DFT results

Formula & Symmetry & System & Theory & Remark & Result & lab value \\
\hline
Ti3C & Pnma & - & HISS & - & density of states N(E) averaged over approximately E$_F$ ± 0.4 eV 0.240 states/eV per atom & - \\
Mg$_4$La$_4$N$_4$SO$_3$ & Cm & +4.5% biaxial strain in the (001) plane, other dimensions held & PET-OMAD-S+D3(BJ) (machine-learned potential) & - & E$_{strain}$ 35.27 meV/atom; average in-plane stress (σ$_{xx}$ + σ$_{yy}$)/2 (tensile > 0) 6.439 GPa & - \\
YGa$_3$ & Pm-3m & - & GGA-PBEsol & - & density of states N(E) averaged over approximately E$_F$ ± 0.4 eV 0.395 states/eV per atom; largest normal-mode wavenumber at the simulation cell's Brillouin-zone center 221.5 cm^-1 & - \\
AuRh7 & Fm-3m & -2.4% uniaxial strain along [110] & LDA & - & theoretical VBM–CBM gap 0.00 eV & - \\
BaLaZnNbO$_6$ & P1 & - & GGA-PBEsol & - & V/N 13.0 A^3/atom & - \\
Ca$_2$NiAu$_3$Ga$_4$ & P-4m2 & - & r²SCAN & - & formation enthalpy -0.56 eV per atom & - \\
LaCuSb$_2$O$_7$Cl & P4/mmm & at 12 GPa & PBEsol+SOC & - & magnetic moment per atom 0.08 μ_B/atom & - \\
Ti$_2$Hf$_2$O$_7$ & C2/m & on the lattice of Lu2Hf2O7 & r²SCAN & - & magnetic moment per atom 0.18 μ_B/atom & - \\
TlLi$_2$BiCl$_6$ & R-3 & - & r²SCAN & - & orientationally averaged effective hole mass (harmonic average) 0.883 m_e & - \\
C$_3$H$_3$BrO$_2$ & Cmc2$_1$ & at 3 GPa & r2SCAN+D3(BJ) & - & V/N 10.2 A^3/atom & C3H3BrO2 (Cmc21) at ambient pressure: volume = 12.01 Å³/atom (100 K, diffraction) \\
ZnLuAlTe4 & I-4 & - & AM05 & - & formation enthalpy -0.54 eV per atom & - \\
C$_4$F$_4$S$_3$ & P-1 & - & HSE06+D3(BJ) & - & formation enthalpy -0.50 eV per atom & - \\
C54 titanium disilicide & - & - & HSE12s & - & density of states N(E) averaged over approximately E$_F$ ± 0.2 eV 0.278 states/eV per atom & - \\
GaSb$_3$S$_3$Te$_3$ & Pm & - & r2SCAN+D3(BJ) & - & V/N 27.5 A^3/atom & - \\
Hf$_2$TaPtS$_8$ & P3m1 & - & vdW-DF-C09 & - & V/N 19.6 A^3/atom & - \\
Sr$_2$TeSeV$_4$O$_{16}$ & C2/m & +1.5% uniaxial strain along [100], other dimensions held & r²SCAN & doubtful & orientationally averaged effective hole mass (harmonic average) 2.766 m_e & - \\
Au$_7$Ag$_2$In$_2$ & C2/m & - & WC & doubtful: it includes the strain energy of another functional's geometry & formation enthalpy -0.03 eV per atom & - \\
baddeleyite-type titania & - & - & GW (G₀W₀@r2SCAN) & - & theoretical smallest direct gap 3.857 eV & TiO2 (anatase, I41/amd): smallest direct gap = 3.5 eV \\
plutonium selenide & Pm-3m & - & r²SCAN & - & bulk elastic modulus 79 GPa & PuSe (Fm-3m): bulk modulus = 98 GPa (high-pressure experiment) \\
SrFeAlSe$_4$ & P4/nbm & - & WC & - & V/N 25.6 A^3/atom & - \\
Fe7InN2 & Fm-3m & -0.75% biaxial strain in the (001) plane & HISS & - & theoretical VBM–CBM gap 0.00 eV & - \\
Ca3Al3Sn2NbO14 & P321 & - & MACE-MPA-0 (machine-learned potential) & - & V/N 13.3 A^3/atom & - \\
wurtzite-kesterite Ag$_2$ZnSiS$_4$ & - & -1.5% uniaxial strain along [010] & HSE06 & - & maximum first-shell Si–neighbour separation r$_{max}$ 2.133 Å; average strain perpendicular to the loading direction 0.504 % & - \\
BaCuSi$_2$ & Cmcm & - & vdW-DF-cx & - & density of states N(E) averaged over approximately E$_F$ ± 0.2 eV 0.448 states/eV per atom & - \\